Simulation summary

crystal; symmetry; lab value; theory; result
Rb2PbO3; Cmc21; "a = 10.84, b = 7.49, c = 6.01 Å (on the paper's own axes); Rb2PbO3 (Pnma): density = 5.84 g/cm³ (single crystal, X-ray density, X-ray diffraction)"; GGA-PBEsol; "D_calc 5.849 g cm⁻³; mean nearest-neighbour (NN) spacing 2.335 Å; cell length a 10.93 Å; unit-cell edge length b 7.316 Å; c-axis lattice parameter 6.051 Å; Rb-site bond length averaged over the 6 nearest neighbours 2.945 Å"
Mg4Cd2TeSe5; No. 1; -; r²SCAN; "D_calc 4.141 g cm⁻³; mean nearest-neighbour (NN) spacing 2.604 Å; cell length a 7.012 Å; unit-cell edge length b 7.459 Å; c-axis lattice parameter 7.471 Å; average distance from Te to its 4 nearest neighbors 2.785 Å"